How well do first-principles methods describe zircon-type ZrSiO4?

Band gap
- calculated, evGW0, on the r²SCAN structure: 7.65 eV
- calculated, PBEsol with ACBN0's U's, on the r²SCAN structure: 6.91 eV
- calculated, mBJ: 5.65 eV
- calculated, PBE0: 7.27 eV
- calculated, BLYP: 4.48 eV
- calculated, TPSSh: 5.82 eV
- calculated, G0W0@r²SCAN: 7.30 eV
- calculated, B3LYP, on the r²SCAN structure: 6.74 eV
- calculated, PBE0@PBE: 7.58 eV
- calculated, r²SCAN-L: 4.78 eV
- calculated, evGW0: 7.65 eV
- calculated, r²SCAN: 5.24 eV
- calculated, HISS: 7.43 eV
- calculated, GW (G0W0@r²SCAN): 7.30 eV
- experiment: 6.5 eV (body-centred tetragonal, approximate experimental value)
- experiment: 7.1 eV (estimate from synchrotron-excited luminescence spectra)

Mean speed of sound
- calculated, r²SCAN: 5.28 km/s
- experiment: 5.351 km/s (measured elastic constants)

C13
- calculated, optB86b-vdW: 147 GPa
- calculated, HSE06: 155.9 GPa
- calculated, B3LYP: 150 GPa
- calculated, PBE: 143 GPa
- calculated, RPBE: 136 GPa
- calculated, rVV10: 141 GPa
- calculated, SCAN: 154 GPa
- calculated, PBE+D3: 146 GPa
- calculated, r²SCAN0: 163 GPa
- calculated, PBE0: 157 GPa
- calculated, r²SCAN: 154.2 GPa
- calculated, revPBE: 138 GPa
- calculated, LDA: 157 GPa
- calculated, vdW-DF2: 133 GPa
- experiment: 149.5 GPa (zircon, single crystal, nonmetamict)
- experiment: 154 GPa (zircon)
- experiment: 149 GPa (zircon, single crystal, 298 K, nonmetamict)
- experiment: 154.2 GPa (zircon, single crystal, 298 K)

Volume
- calculated, PBEsol: 10.92 Å³/atom
- calculated, RPBE: 11.37 Å³/atom
- calculated, SevenNet-0 (machine-learned potential): 11.32 Å³/atom
- calculated, LDA: 10.67 Å³/atom
- calculated, PET-MAD-S 1.6 (machine-learned potential): 10.95 Å³/atom
- calculated, vdW-DF: 11.44 Å³/atom
- calculated, PBE0: 10.88 Å³/atom
- calculated, r²SCAN, at 300 K with vibrations: 11.02 Å³/atom
- calculated, HSE06: 10.89 Å³/atom
- calculated, PET-MAD-S 1.6+D3(BJ) (machine-learned potential): 10.87 Å³/atom
- calculated, vdW-DF-cx: 10.97 Å³/atom
- calculated, r²SCAN+D3(BJ): 10.87 Å³/atom
- calculated, r²SCAN: 10.95 Å³/atom
- calculated, PBE: 11.2 Å³/atom
- experiment: 10.94 Å³/atom (diffraction)
- experiment: 10.90 Å³/atom (diffraction)

Highest zone-center phonon (calculated without LO-TO splitting)
- calculated, PBE0: 1018 cm⁻¹
- calculated, HSE06: 1018 cm⁻¹
- calculated, r²SCAN: 1011 cm⁻¹
- calculated, r²SCAN+D3(BJ): 1020 cm⁻¹
- calculated, PBE: 971.1 cm⁻¹
- calculated, LDA: 1021 cm⁻¹
- calculated, PET-OMAD-S (machine-learned potential): 985.5 cm⁻¹
- calculated, r²SCANh: 1024 cm⁻¹
- calculated, PBEsol: 999 cm⁻¹
- experiment: 1008 cm⁻¹ (zircon, tetragonal, Raman spectroscopy)

Debye temperature
- calculated, r²SCAN, from the elastic constants: 708 K
- calculated, PET-OMAD-S (machine-learned potential): 692.9 K
- calculated, r²SCAN: 720.5 K
- calculated, PBEsol: 701.1 K
- calculated, rigid-ion Morse (force field): 756.1 K
- calculated, LDA: 715.8 K
- calculated, SevenNet-0 (machine-learned potential): 666.1 K
- calculated, HSE06: 721.6 K
- calculated, MACE-MPA-0+D3(BJ) (machine-learned potential): 677.4 K
- experiment: 725 K (zircon, from elastic constants set iii)
- experiment: 718 K (single crystal, from elastic constants, mean sound speed from measured single-crystal elastic constants)

Grüneisen parameter at 300 K
- calculated, PET-OMAD-S (machine-learned potential): 0.681
- calculated, PBEsol: 0.703
- calculated, LDA: 0.629
- calculated, r²SCAN, quasi-harmonic to first order: 0.74
- calculated, r²SCAN: 0.75
- calculated, first-order quasi-harmonic phonons in HSE06 (with r²SCAN's k-mesh correction): 0.76
- calculated, a learned potential, quasi-harmonic to first order, on a structure that the potential relaxed and DFT didn't: 0.68
- calculated, PBEsol, quasi-harmonic to first order: 0.69
- experiment: 0.89 (zircon, from thermal expansion, bulk modulus and specific heat, from elastic constants)
- experiment: 0.99 (zircon, from thermal expansion, bulk modulus and specific heat, from elastic constants)
- experiment: 1.071 (zircon, 298 K)

Bulk modulus
- calculated, vdW-DF3-opt2: 218 GPa
- calculated, PBE0: 229 GPa
- calculated, LDA: 236 GPa
- calculated, MACE-MPA-0+D3(BJ) (machine-learned potential): 209.3 GPa
- calculated, PBE: 204 GPa
- calculated, HSE06: 228 GPa
- calculated, MS2: 223 GPa
- calculated, r²SCAN0: 241 GPa
- calculated, r²SCAN+rVV10: 232 GPa
- calculated, PET-OMAD-S (machine-learned potential): 211.8 GPa
- calculated, revPBE+D3: 214 GPa
- calculated, PBEsol: 220.8 GPa
- calculated, r²SCAN: 226 GPa
- calculated, r²SCANh: 233 GPa
- experiment: 230 GPa (zircon, tetragonal, earlier measurement)
- experiment: 225 GPa (zircon)
- experiment: 233.3 GPa (zircon, 293 K, resonant ultrasound spectroscopy)

Static dielectric constant
- calculated, r²SCAN+D3: 12.2
- calculated, PBE: 13.46
- calculated, HSEsol: 11.6
- calculated, LDA: 12.1
- calculated, PBEsol: 12.73
- calculated, HSE06+D3: 11.6
- calculated, r²SCAN+D4: 12.2
- calculated, r²SCAN: 12.37
- calculated, PBE0: 12
- calculated, BLYP: 13.9
- calculated, B3LYP: 12.5
- calculated, revPBE: 14.3
- calculated, HSE06: 12.1
- calculated, r²SCAN+rVV10: 12.2
- experiment: 12 (zircon, 293 K)
- experiment: 12.5 (zircon)

C44
- calculated, revPBE+D3: 103 GPa
- calculated, rigid-ion Morse (force field): 101.9 GPa
- calculated, PBE: 99.5 GPa
- calculated, LDA: 108 GPa
- calculated, rev-vdW-DF2: 104 GPa
- calculated, RPBE: 94.7 GPa
- calculated, revTPSS: 104 GPa
- calculated, MS2: 107 GPa
- calculated, PBEsol: 103.8 GPa
- calculated, LAK: 108 GPa
- calculated, HSE06: 111.1 GPa
- calculated, r²SCAN: 110.3 GPa
- calculated, rVV10: 101 GPa
- calculated, B3LYP: 108 GPa
- experiment: 113.5 GPa (zircon, 293 K, resonant ultrasound spectroscopy)
- experiment: 113.6 GPa (ultrasonic pulse superposition and phase comparison)
- experiment: 113.1 GPa (single crystal, 295 K, adiabatic)